DFT results

When C10H10F6ClN2P (C2/m) is calculated with rVV10, the average volume per atom is 11.4 Å3/atom.
We ran r2SCAN+D3(BJ) on C4H8N10O8 (P-1, no. 2) (biaxially strained by -0.8% in the (010) plane) (remark: doubtful) and found that its effective mass of electrons is 4.40 m₀.
When Nb8Cr (I4/mmm) is calculated with HSE06, the ΔHf is 0.15 eV/atom.
When TlCaNaGe (F-43m, no. 216) is calculated with HISS (remark: doubtful: the gap is so narrow that the bands may be crossed or inverted), the theoretical band gap is 0.10 eV.
We ran HSE06 on GaNiTa (P-62m, no. 189) (remark: doubtful: it includes the strain energy of another functional's geometry) and found that its ΔHf is -0.36 eV/atom.
When Al2Zn5Ca2 (P4/mmm, no. 123) (in the unit cell of Ca2Ag5Al2) is calculated with optPBE-vdW, the theoretical band gap is 0.00 eV.
We ran PBEsol on Ni3MnFe (Cmcm, no. 63) (at p = 7.5 GPa) (remark: doubtful: it relaxed to a cell whose proportions differ from the given one's by over 8%) and found that its magnetic moment is 1.02 μB per atom.
We ran LDA on hexagonal close-packed Ru and found that its lowest zone-centre optic mode frequency (negative when imaginary) is 204.1 1/cm.
When GaCoU (P-62m, no. 189) (biaxially strained by +0.8% in the (0001) plane) is calculated with r2SCAN (remark: doubtful), the mean density of states in a window of roughly ±0.2 eV centred on EF is 0.677 states/eV per atom, the spin polarization around the Fermi energy is 6.44 %, the largest local magnetic moment (spin contribution) is 1.819 μB, the strain-induced change in total energy is 0.835 meV per atom and the ⟨σ∥⟩ (tension positive) is 1.230 GPa.
When Ti2ScSrBa2O9 (P-3m1, no. 164) is calculated with LDA, the lowest zone-centre optic mode frequency (negative when imaginary) is 94.56 1/cm.
When C14 Cr2Ti (P6_3/mmc, no. 194) is calculated with PBEsol, the average volume per atom is 13.0 Å3/atom. When it is measured, the volume is 14.05 Å³/atom (diffraction).
We ran r2SCAN on Ni3FeMn4 (Pmmm, no. 47) and found that its magnetic moment is 2.22 μB per atom.